formula, space group, system, method, remark, result, observed
Hf2CSi, No. 59, pressure: 3 GPa, PBEsol, -, N(E) within ~0.2 eV of EF 0.269 states/eV per atom, -
Mo2SeTe3, No. 156, pressure: 4 GPa, rev-vdW-DF2, -, volumetric change -7.224 %, -
SrSnO3, Imma, -, LAK, -, electron effective mass 0.33 m₀, -
HfZr3O8, No. 1, -4.5% (001) biaxial strain, PBE, -, maximum distance from Zr to its first-shell neighbors 2.363 Å; εzz (z normal to the (001) plane) 4.397 %, -
ScTeCl, -, isolated sheet, PBE, doubtful, ionization energy 4.84 eV, -
PbSiCS, -, isolated sheet, PET-OMat-S (machine-learned potential), -, average in-plane Young's modulus of the sheet 53.02 N/m, -
Bi3SbSe6, -, isolated sheet, LAK, doubtful, ionization energy 5.94 eV, -
IrCoCu4Al6, No. 10, pressure: 4 GPa, PBEsol, -, lattice parameter a 4.861 Å; unit cell dimension b 4.662 Å; unit-cell parameter c 6.977 Å; mass density 7.011 g/cm³; ⟨dNN⟩ 2.460 Å; minimum first-shell coordination distance d_min of Cu 2.321 Å, -
Ag2InSbO5, No. 99, -, PET-OMAD-S (machine-learned potential), -, volume per atom 14.5 Å^3/atom, -
KBiO2, No. 166, -, PBE, -, volume per atom 18.0 Å^3/atom, KBiO2 (C2/c): volume = 18.92 Å³/atom (diffraction)
B2 RuAl, -, +1.5% (001) biaxial strain, CHGNet 0.3.0 (machine-learned potential), -, lowest zone-center optical phonon frequency (negative if imaginary) 160.0 cm-1, -
MgZn2Te3, No. 8, [100] axis strained uniaxially by +1%, r2SCAN, -, maximum distance from Mg to its first-shell neighbors 2.800 Å; avg. transverse strain εT -0.307 %, -